Simulation summary

rev-vdW-DF2 gives the (100) surface of WMo3C4 in Imm2 (7.2 Å film) a work function of 4.65 eV.

PBEsol gives a (11-20)-oriented film of C2 Nb1 Si1 (film thickness ~8 Å) a work function of 4.04 eV.

r2SCAN predicts that the 3R-calcium disilicide(10-11) surface (12.9 Å slab) has a work function of 4.00 eV.

PBEsol gives a sheet of ZnSiS3 in R3m (3 layers) (remark: doubtful) a work function of 6.42 eV.

PBE+D3(BJ) gives a 2D sheet of 2H-niobium disulphide (3-layer) a work function of 6.08 eV.

PBEsol gives the (11-20) surface of δ-WN in P-6m2 (5.7 Å film) a work function of 4.50 eV. Measurements on WN (phase not stated) find a work function of 5 eV (capacitor top electrode material).

rev-vdW-DF2 gives a sheet of VSe2 in P-3m1 (5 layers) a work function of 5.31 eV. Experimentally, VSe2 (P-3m1) has a work function of 5 eV (film, 1 layer, 300 K, synchrotron photoemission).

PBEsol gives the γ-triphosphorus pentanitride(100) surface (6.5 Å slab) a work function of 6.54 eV.